[M05] In₄O₁₁Ta₂ (P1̄): theoretical minimum direct band gap = 4.282 eV
[GW (G0W0 from r2SCAN)] C₁₀F₈N₂ (P2₁/c): theoretical minimum direct band gap = 5.741 eV
[PBEsol+D3(BJ)] Ga₂OS₅Si₂ (Cm): theoretical minimum direct band gap = 1.245 eV
[DD-PBE0] NiAs-type BaO (P6₃/mmc), under biaxial strain of -3% in the (101̄0) plane: theoretical minimum direct band gap = 4.172 eV; vs measured: unstrained BaO (NaCl type, Fm-3m): smallest direct gap = 3.98 eV (single crystal, 2 K, direct gap at X point)
[rev-vdW-DF2] 4H-S₂Sn, +2% [112̄0] uniaxial strain, lateral dimensions fixed: theoretical minimum direct band gap = 1.272 eV; vs measured: unstrained S2Sn (P-3m1): smallest direct gap = 2.88 eV (optical measurement)
[HSE06 hybrid DFT] Zr3TiO8 (P-43m), +1.2% biaxial strain in the (001) plane: theoretical minimum direct band gap = 5.158 eV, strain energy = 3.929 meV atom⁻¹, average in-plane stress (tensile positive) = 5.089 GPa
[WC] La₂O₇Pd₂ (Fd3̄m), using the La₂Ni₂O₇ cell parameters: theoretical minimum direct band gap = 1.091 eV
[r2SCAN+D3(BJ)] Ge₂H₈N₂ (P2₁/c): theoretical minimum direct band gap = 3.381 eV
[HSE06+D3] B3 MgTe: theoretical minimum direct band gap = 3.342 eV, ΔE relative to P3̄m1 = -71.55 meV atom⁻¹; vs measured: band gap = 3.5 eV (quoted in the Experimental column of Table 1)
[MN15] C₂KO₆Tl (R3̄): theoretical minimum direct band gap = 6.338 eV, median photon energy hν for optical transitions = 13.40 eV
[vdW-DF-cx] Br₄C₄S₃ (P1̄), 3 GPa: theoretical minimum direct band gap = 1.334 eV
[DFT (PBEsol)] Ca2TeF2 (P-3m1): theoretical minimum direct band gap = 1.451 eV
[HSE06 hybrid DFT] C₄CsCu₂K (P4/mmm), under biaxial strain of +1% in the (001) plane: theoretical minimum direct band gap = 3.135 eV
[PBE0] C₆H₄BrNO₃ (P2₁/c), 1 GPa: theoretical minimum direct band gap = 3.012 eV
[r2SCANh] MgPb₃S₄ (R3̄m): theoretical minimum direct band gap = 1.404 eV
[HSE06 hybrid DFT] Si24H56BiI9N4 (P-1): theoretical minimum direct band gap = 3.038 eV
[mBJ] LaO₈Ta₂Y (C2), under biaxial strain of +2% in the (001) plane: theoretical minimum direct band gap = 5.195 eV
[TASK] FeKSe₂ (C2/c), under biaxial strain of +1.5% in the (001) plane: theoretical minimum direct band gap = 1.702 eV
[HSE06 hybrid DFT] CaGe₂S₃ (P3̄m1): theoretical minimum direct band gap = 1.358 eV, VRH shear modulus G = 45.44 GPa, isotropic Young's modulus in the Voigt–Reuss–Hill (VRH) scheme = 111.0 GPa, elastic modulus C11 = 121.6 GPa, elastic modulus C12 = 30.74 GPa, elastic modulus C13 = 44.43 GPa
[DD-RSH-CAM] Br₆C₁₈ (Fdd2), 4.5 GPa: theoretical minimum direct band gap = 1.934 eV
[HSEsol] Ne (P6₃/mmc): theoretical minimum direct band gap = 14.82 eV; vs measured: Ne (solid, Fm-3m): band gap = 21.3 eV
[HSE06 hybrid DFT] Ga₃InP₂Sb₂ (Cmm2): theoretical minimum direct band gap = 0.517 eV
[evGW0@r2SCAN] As₂Sc₂Se₃Te₃ (Pm), 4 GPa: theoretical minimum direct band gap = 0.616 eV
[HSE06+D3(BJ)] C22H18Cl2N2Pd (P-1), at 2 GPa: theoretical minimum direct band gap = 3.737 eV
[rev-vdW-DF2] Sc2Sb2Se3Te3 (Pm), at 2 GPa: theoretical minimum direct band gap = 0.400 eV
[sX-LDA] S₂Se₄W₃ (P3m1), +0.5% axial strain in the [112̄0] direction: theoretical minimum direct band gap = 1.041 eV
[HISS] C₂₄H₁₆ (P2₁), 2 GPa: theoretical minimum direct band gap = 1.403 eV, hole effective mass (harmonic mean over directions) = 1.986 mₑ; vs measured: C24H16 (P21): optical gap = 2.21 eV (film, UV-vis absorption onset)
[B3LYP] CsVN2 (Fd-3m): theoretical minimum direct band gap = 1.594 eV, VRH shear modulus G = 50.15 GPa, isotropic Young's modulus in the Voigt–Reuss–Hill (VRH) scheme = 131.0 GPa, elastic modulus C11 = 157.9 GPa, elastic modulus C12 = 89.85 GPa, elastic modulus C44 = 65.04 GPa
[GW (G0W0 from r2SCAN)] BaCaGeS₄ (P2₁/m): theoretical minimum direct band gap = 4.393 eV
[evGW0@r2SCAN] W2SSe2Te (P3m1), +1.6% biaxial strain in the (0001) plane, other dimensions held: theoretical minimum direct band gap = 1.208 eV
[DD-RSH-CAM] B₂F₂O₃Sr (P31m): theoretical minimum direct band gap = 11.66 eV
[M08-SO] palmierite-type Ba₃Nb₂O₈, 1.5 GPa: theoretical minimum direct band gap = 8.323 eV